Cd₂SeTe [R3m, no. 160] | WC | volume: 31.3 Å³ per atom
zinc-blende InAs [F-43m] | DFT (r2SCAN) | bulk modulus: 57 GPa [lab value: bulk modulus 58 GPa (300 K)]
orthorhombic magnesium metasilicate perovskite, [100] axis strained uniaxially by -0.75% | DFT (PBEsol) | volume: 8.2 Å³ per atom [lab value: unstrained MgSiO3 (Pnma): volume 8.13 Å³/atom (diffraction)]
ZrSnS3Se [P3m1] | GW (G₀W₀@PBE) | calculated energy gap: 1.23 eV
Sc₄Se₃Te₃, isolated sheet | DFT (r2SCAN) | ionization energy: 5.74 eV
Pb₃ZrTi₂O₉ [P4/mmm, no. 123] | DFT (PBEsol) | volume: 12.8 Å³ per atom
Ta2Nb4AsP5 [Imm2], +3% uniaxial strain along [001] | DFT (PBEsol) | volume: 16.0 Å³ per atom
Pt₆InBi [P4/mmm, no. 123] | TPSS (remark: doubtful: it includes the strain energy of another functional's geometry) | formation energy per atom: -0.23 eV per atom
In2GaSe2S, sheet, +1.5% uniaxial strain along a shortest lattice vector | DFT (PBEsol) | a: 3.905 angstrom | unit-cell edge length b: 19.93 angstrom | mean distance to the closest neighbouring atom: 2.517 angstrom | height difference Δz between the highest and lowest atoms: 5.234 angstrom | smallest first-neighbour distance of indium: 2.551 angstrom | distance from In to its farthest first-shell neighbor: 2.766 angstrom
Fe₃Rh₄In [Pmmm, no. 47] | MACE-MPA-0 (machine-learned potential) | lowest optical-branch frequency at the BZ center (negative for an imaginary mode): 53.47 cm^-1
Na3As-type trirubidium antimonide | CHGNet 0.3.0 (machine-learned potential) | volume: 50.2 Å³ per atom
InGaN2 [Cm], -1.5% uniaxial strain along [010], other dimensions held | DFT (PBEsol) (remark: doubtful: the gap is so narrow that the bands may be inverted) | harmonic average of the effective mass of holes over crystal directions: 0.160 m_0
Al3B5N8 [P3m1] | r2SCAN+D3(BJ) | volume: 10.1 Å³ per atom
YPbPS [P4/mmm, no. 123] | DFT (PBE) | elastic stiffness constant C33: 154.9 GPa | elastic stiffness constant C44: 25.57 GPa | Voigt-Reuss-Hill Poisson ratio ν_VRH: 0.253 | longitudinal wave velocity of the polycrystalline aggregate: 4.539 km/s | polycrystalline shear wave velocity: 2.610 km/s | θ_D from elastic constants: 296.8 K
CdHgBr4, sheet, +3.2% uniaxial strain in its plane, at right angles to a shortest lattice vector | DFT (r2SCAN) | electron affinity χ: 4.83 eV
PbZnF₄ [Cmmm, no. 65] | DFT (LDA) | crystal density: 6.479 g/cm³ | mean distance to the closest neighbouring atom: 2.066 angstrom | a: 7.280 angstrom | unit-cell edge length b: 7.312 angstrom | c lattice constant: 3.357 angstrom | mean distance d_avg of the 6 nearest atoms from the Pb site: 2.397 angstrom
Sn₂Si₃CGe₄ [R3m, no. 160], -1.5% (0001) biaxial strain | GFN1-xTB (tight binding) | volume: 21.5 Å³ per atom
SnWO₅ [I4mm, no. 107], at 6 GPa | DFT (r2SCAN) | conduction-band effective mass: 1.18 m_0
Fe₂CoNi [P2/m, no. 10], [010] axis strained uniaxially by +2% | DFT (PBEsol) | distance from Ni to its farthest first-shell neighbor: 2.438 angstrom | strain averaged over the two transverse directions: -0.754 %
HfNbO₄ [P-4m2, no. 115] | PET-OMat-S (machine-learned potential) | bulk modulus: 160 GPa
WTi₂VO₈ [Pmmm, no. 47], [100] axis strained uniaxially by -1.5% | WC | density of states within about 0.4 eV of the Fermi energy: 0.482 states/eV per atom | spin polarisation near the Fermi level: 47.21 % | largest single-site spin moment (m_max): 1.124 μB
Au₃Cu₅Sb₈ [P-3m1, no. 164] | DFT (r2SCAN) | density of states within about 0.4 eV of the Fermi energy: 0.411 states/eV per atom
BiInSe3, sheet | PBE+D4 (remark: doubtful) | ionization energy: 6.11 eV
V6CN2 [P312] | PET-MAD-S 1.6 (machine-learned potential) | volume: 10.5 Å³ per atom
BiSbS₃, isolated sheet, both in-plane lattice constants changed by +2.4% | DFT (PBE) (remark: doubtful) | electron affinity χ: 5.50 eV
AlGa₃P₄ [P-43m, no. 215], +1.5% (001) biaxial strain | PET-OMAD-S (machine-learned potential) | lowest optical-branch frequency at the BZ center (negative for an imaginary mode): 92.50 cm^-1
NiCl2, sheet, -1.2% biaxial strain in its plane | DFT (PBE) | electron affinity χ: 5.44 eV
AuSn₂Bi₂ [C222, no. 21] | DFT (r2SCAN) | density of states within about 0.2 eV of the Fermi energy: 0.512 states/eV per atom
SiGe [P21/m], +2% biaxial strain in the (001) plane | DFT (PBEsol) | calculated energy gap: 0.28 eV [lab value: Si0.5Ge0.5 (alloy, amorphous): optical gap 1.43 eV (film, hydrogenated a-Si,Ge:H, about 50 at.% Ge, magnetron sputtered, Tauc plot)]
Sr₂ZrSnO₆ [P4/mmm, no. 123] | DFT (r2SCAN) | crystal density: 5.755 g/cm³ | mean distance to the closest neighbouring atom: 2.210 angstrom | a: 4.120 angstrom | c lattice constant: 8.181 angstrom | mean distance d_avg of the 4 nearest atoms from the Sr site: 2.875 angstrom
elemental bismuth [Pm-3m, no. 221], at 10 GPa | PET-OMAD-S (machine-learned potential) | arithmetic mean of the Voigt and Reuss shear moduli: 24.78 GPa | E_Hill: 68.59 GPa | elastic stiffness constant C11: 241.2 GPa | elastic stiffness constant C12: 27.22 GPa | elastic stiffness constant C44: 3.02 GPa [lab value: Bi (R-3m) at ambient pressure: shear modulus 12 GPa (cast), Young's modulus 31.4 GPa (293 K)]
BaSrHfTiO₆ [F-43m, no. 216] | GW (G₀W₀@PBE) | calculated E_g (direct): 4.051 eV